Simulation summary

monoclinic Al2 Co1 Ni1 in P2/m, Pd_Ni defect, 1/8 substitution by optB88-vdW -> density of states within about 0.4 eV of the Fermi level 0.731 states/eV per atom, spin polarisation near the Fermi level -24.75 %, net spin moment of the cell 4.686 μB, largest spin moment on one atom 0.536 μB
orthorhombic Al1 Mg1 in Pmma by MEAM (force field) -> volume 19.9 Å³/atom
hexagonal Fe1 Ni1 in P-6m2 by EAM (force field) -> volume 11.3 Å³/atom; vs experimental value: Fe1 Ni1 (P4/mmm): volume 11.49 Å³/atom (diffraction)
monoclinic S2 Zr1 in P2_1/c by PET-MAD-S 1.6 (machine-learned potential) -> energy of formation -1.77 eV/atom; vs experimental value: S2 Zr1 (hexagonal, P-3m1): formation enthalpy -577.4 kJ/mol (298 K)
LiAl in I41/amd, Au substituting for Li, under -0.75% of biaxial strain in the (001) plane, 1 in 16 by r2SCAN -> density of states within about 0.4 eV of the Fermi level 0.156 states/eV per atom
zinc-blende CdSe in F-43m, (110) surface, 8.6 Å film by PBEsol -> ionization energy 5.70 eV; vs experimental value: CdSe (wurtzite, P63mc): ionisation energy 6.62 eV ((110) face, photothreshold)
rhombohedral ordered In0.5Ga0.5Se0.5Te0.5 in R3m, 2D sheet, 1-layer slab by MACE-MPA-0+D3(BJ) (machine-learned potential) -> cleavage energy 0.39 J/m2
B4Sb3P in P-43m by PBE+D4 -> highest zone-centre vibration of the computed cell 672.0 cm⁻¹, energy of mixing from BP and BSb in the F-43m structure 93.33 meV/atom
orthorhombic Bi1 Pb1 Rh1 in Ima2, (010) facet, d_slab = 10.1 Å by revPBE -> work function 3.59 eV
MoSi2-type FeAl2 in I4/mmm, neutral C interstitial, 27-atom cell, from the pure elements by MS2 (remark: doubtful: it includes the strain energy of another functional's geometry) -> defect formation energy 3.14 eV
orthorhombic Ge3 Pd1 Pt5 in Amm2 by PET-OMat-S (machine-learned potential) -> volume 15.8 Å³/atom
orthorhombic Al6 Co2 Ir1 Ni3 in Fmmm by PBE -> density of states within about 0.4 eV of the Fermi level 0.506 states/eV per atom, spin polarisation near the Fermi level -8.54 %, largest spin moment on one atom 0.484 μB
2H-WSe2, neutral Se_W defect, simulation box of 24 atoms by PBE+D3(BJ) (remark: doubtful) -> net spin moment of the cell 0.118 μB, largest spin moment on one atom 0.057 μB
trigonal Cd2 Mg1 O6 Zn3 in P3m1, Al_Zn defect (site 3 of 3), doped with 16.7% aluminum by PBE (remark: doubtful) -> net spin moment of the cell 0.100 μB, largest spin moment on one atom 0.018 μB
monoclinic Ga6 S1 Se1 Te4 in Cm by r²SCAN+D3(BJ) -> density 5.044 g/cm³, mean distance to the nearest neighbour 2.484 Å, lattice constant a 17.62 Å, lattice constant b 3.956 Å, lattice constant c 10.22 Å, β of the conventional cell 106.0 °
orthorhombic Ge1 Si1 Ti1 in F222 by PBEsol -> lattice constant a 4.881 Å, lattice constant b 8.356 Å, lattice constant c 8.632 Å
rhombohedral Pt3 S2 Se4 in R3, 2D sheet, 2 layers thick by LDA (remark: doubtful) -> ionization energy 4.85 eV
tetragonal O6 Sn1 Sr2 Ti1 in P4/mmm by GW (G₀W₀@PBE) -> calculated band gap 4.72 eV
trigonal C2 Nb1 Si1 in P3m1, P_C defect (site 5 of 6), 1/18 substitution by r2SCAN -> density of states within about 0.4 eV of the Fermi level 0.165 states/eV per atom
monoclinic Ga1 In1 N3 Sc1 in Cm by rSCAN (remark: doubtful: it includes the strain energy of another functional's geometry) -> energy of mixing from InGa2N3 and InSc2N3 in the Cm structure 58.02 meV/atom
rhombohedral ordered In0.2Al0.8P0.4As0.6 in R3m, neutral V_P defect (next to 4 Al), simulation box of 30 atoms by PBEsol (remark: doubtful: the moment doesn't fit the electron count, so bands are partly filled on this k-mesh) -> net spin moment of the cell 0.877 μB, largest spin moment on one atom 0.051 μB
CdZnC4N4S4 in I-4, neutral N vacancy, 28-atom cell by HSE06@PBE -> calculated gap between filled and empty levels 1.906 eV, net spin moment of the cell 1 μB, largest spin moment on one atom 0.225 μB
Mo1 S2, Sb_S defect in a sheet, doped with 12.5% antimony by HSE03 (remark: doubtful) -> work function 5.25 eV
orthorhombic B4 Mg1 Sc1 in Immm by PBE -> energy of mixing from MgB2 and ScB2 in the P6/mmm structure 5.871 meV/atom, Poisson's ratio (Hill average) 0.146, longitudinal speed of sound in a polycrystal 10.98 km/s, transverse speed of sound in a polycrystal 7.069 km/s, elastic Debye temperature 1077 K
D022 TaAl3 in I4/mmm, (100) facet, d_slab = 7.7 Å by rev-vdW-DF2 -> density of states within about 0.2 eV of the Fermi level 0.538 states/eV per atom
Rb2KScH6 in Fm-3m by PBE -> static permittivity 15.5
ordered Ta0.5Nb0.5MoSe4, 2D sheet by PET-OMat-S (machine-learned potential) -> energy of mixing from NbMoSe4 and TaMoSe4 as such sheets -0.671 meV/atom
hexagonal Al1 Ti1 in P-6m2, (11-20) facet, d_slab = 10.0 Å by PBEsol -> density of states within about 0.2 eV of the Fermi level 0.834 states/eV per atom
Cu3Sn in P63/mmc, (0001) surface, 6.4 Å film by vdW-DF-cx (remark: doubtful: it includes the strain energy of another functional's geometry) -> surface energy 1.44 J/m2
SiS2 in P42/nmc, sheet, 2 layers by r²SCAN+D3(BJ) -> mean electron mass 0.27 m_e
HfZrN2 in P-3m1, neutral Hf vacancy, 32-atom cell by vdW-DF-C09 -> density of states within about 0.4 eV of the Fermi level 0.268 states/eV per atom
Mg2Zn2SiGeS8 in C2/m by r2SCAN -> volume 19.2 Å³/atom